First-principles data

crystal & symmetry & case & theory & remark & result & experiment \\
\hline
InIrO4 & No. 109 & - & PBEsol & without LO-TO splitting & maximum zone-center phonon frequency (no LO-TO splitting) 741 cm⁻¹ & - \\
Al2AuCa2Ge2Pd & No. 6 & - & rev-vdW-DF2 & - & calculated band-gap energy 0.0 eV & - \\
copper(I) dicyanamide & No. 63 & - & HSE06+D3(BJ) & - & calculated widest band gap in the vicinity of the Fermi level 3.417 eV; calculated energy separation between the highest filled and lowest empty states 3.417 eV & - \\
Pb3SSeTe & No. 12 & F_S center, 1 in 6 & PBEsol & doubtful & substitutional energy -1.6 eV & - \\
Co6NbTi & No. 187 & W_Nb center, 1 in 6 & r2SCAN & - & substitutional energy 0.2 eV & - \\
MnPtTe4 & P2/m & - & PET-OMat-S (machine-learned potential) & - & volume 26 Å3/atom & - \\
Ag3Ca4Cd & No. 229 & - & PBEsol & - & calculated band-gap energy 0.0 eV & - \\
2H-indium arsenide & - & - & r2SCAN & - & compression modulus 57 GPa & InAs (F-43m): bulk modulus = 58 GPa (300 K) \\
barium manganese fluoride & No. 36 & (010) facet, 22.6 Å film & HSE06 & not the ground state & γ_surf 0.3 J m-2 & - \\
Mo3NPd2 & No. 213 & - & r²SCAN+SOC & - & density of electronic states g(E) within roughly 0.4 eV on either side of the Fermi level 0.514 states/eV per atom & - \\
AuGa3Y3Zn2 & No. 189 & - & LDA & - & density of electronic states g(E) within roughly 0.4 eV on either side of the Fermi level 0.474 states/eV per atom & - \\
BiIrSbZr6 & No. 174 & - & PBEsol & - & density of electronic states g(E) within roughly 0.4 eV on either side of the Fermi level 0.819 states/eV per atom; ΔE_mix vs. P-62m Zr6IrSb2 and P-62m Zr6IrBi2 -1.111 meV/atom & - \\
K2CuIrH6 & P-3m1 & (11-20) surface, 5.6 Å film & PBEsol & - & valence band maximum below the vacuum level 3.2 eV & - \\
Cr2Mn & - & (0001) film, about 12 Å thick ({111} on the underlying cubic axes) & PBEsol+SOC & - & WF 4.1 eV & - \\
Ba2In2O5 & Ima2 & Cd substituting for In (6-fold site), 1 in 8 & r²SCAN+rVV10 & - & calculated widest band gap in the vicinity of the Fermi level 1.343 eV; calculated energy separation between the highest filled and lowest empty states 0.000 eV & Ba2In2O5 (Ima2): optical gap = 2.94 eV (at an unstated temperature, by diffuse reflectance spectroscopy, on a polycrystal) \\
Na2ScCrSe4 & P2/m & neutral Na vacancy (site 1 of 2), 32-atom cell & SOGGA11 & doubtful: the moment doesn't fit the electron count, so bands are partly filled on this k-mesh & total magnetic moment per cell 11.29 μ_B; maximum spin magnetic moment on a single atom 2.882 μ_B & - \\